Simulation summary

double perovskite Sr2AlTaO6 (Fm-3m), -1.2% uniaxial strain along [001]; HSE06 (remark: without LO-TO splitting); top optical phonon: 887 cm⁻¹
hexagonal C$_8$La (No. 191); MACE-MPA-0 (machine-learned potential); volume: 11 Å³ per atom
Ag3SeF2 (Immm); PBEsol; volume: 16 Å³ per atom
cubic BaIn$_2$O$_4$ (No. 227); r²SCAN+D3(BJ); energy of formation: -2.1 eV per atom
tetragonal InRu$_3$Sc$_4$ (No. 123); r²SCAN+rVV10 (remark: doubtful: it includes the strain energy of another functional's geometry); energy of formation: -0.6 eV per atom
monoclinic ScYZn$_4$ (No. 12); PET-OMat-S (machine-learned potential); lowest optical phonon at the zone centre (negative if imaginary): 57.46 cm⁻¹
orthorhombic NbW$_2$ (No. 63), (100) in-plane biaxial strain of -2.4%; rMS-RPBEl; calculated band gap: 0.0 eV
TaRuN2 (Pmm2); HSE06; volume: 11 Å³ per atom
tetragonal BaRhSi$_3$ (No. 107); SevenNet-0 (machine-learned potential); volume: 20 Å³ per atom
Ge3Sn6C (R3m), at 6 GPa; HSEsol; volume: 25 Å³ per atom
BaTiS3 (R-3c); LDA (remark: doubtful: the gap is so narrow that the bands may be crossed or inverted); calculated band gap: 0.0 eV [experimental value: BaTiS3 (quasi-1D hexagonal, P63cm): band gap = 0.35 eV (polarised infrared transmission)]
orthorhombic Mo$_5$Sc (No. 65); PET-OMAD-S (machine-learned potential); energy of formation: 0.0 eV per atom
trigonal Co$_9$Ta$_2$Ti (No. 164); PBEsol; density of states within about 0.4 eV of the Fermi level: 1.188 states/eV per atom; shear modulus (Hill average): 142.7 GPa; Young's modulus (Hill average): 362.5 GPa; highest zone-centre vibration of the computed cell: 298.6 cm⁻¹; energy of mixing from TiCo3 and TaCo3 in the Pm-3m structure: -2.330 meV/atom; Poisson's ratio (Hill average): 0.271
cubic AuBrCsRb (No. 216); OFR2; mean electron mass: 0.44 electron masses
cubic SnTi$_3$ (No. 221), (001) in-plane biaxial strain of +0.8%; PBEsol+DMFT; largest lasting moment of a d shell in the paramagnet: 0.402 μB; largest instantaneous moment of a d shell: 1.707 μB; mass enhancement of the quasiparticles: 1.359
orthorhombic BeFH (No. 24); r²SCAN+D3(BJ); volume: 10 Å³ per atom
Ga5AlAs2Sb4 (P3m1); HSE06 (remark: doubtful: the gap is so narrow that the bands may be inverted); hole mass (harmonic mean over directions): 0.089 m_e
cubic MnPbPd$_2$ (No. 225), (001) in-plane biaxial strain of +1.2%; PBEsol; calculated band gap: 0.0 eV
hexagonal NbPdSi (No. 189); r2SCAN (remark: doubtful); resistivity at 300 K: 253 μΩ cm
trigonal CdF$_6$SrZn (No. 149), (0001) in-plane biaxial strain of -1%; r2SCAN; calculated smallest direct gap: 5.022 eV
monoclinic AuBr$_4$Tl (No. 12), (010) in-plane biaxial strain of -0.75%; r²SCAN+rVV10; lattice constant a: 7.667 Å; lattice constant b: 12.91 Å; lattice constant c: 4.125 Å; density: 6.225 g/cm³; mean distance to the nearest neighbour: 2.604 Å; shortest distance from Au to its first shell of neighbours: 2.451 Å
trigonal manganese ditelluride (No. 164); r²SCAN+rVV10; bulk modulus: 36 GPa [experimental value: MnTe2 (pyrite, Pa-3): bulk modulus = 32.4 GPa]
tetragonal CuMg$_2$Pt (No. 139), with the lattice vectors of Mg$_2$PtPd; rSCAN; density of states within about 0.2 eV of the Fermi level: 0.322 states/eV per atom; mean Fermi velocity: 10.04 10⁵ m/s
GeSi7C8 (P-4m2); WC; calculated band gap: 1.2 eV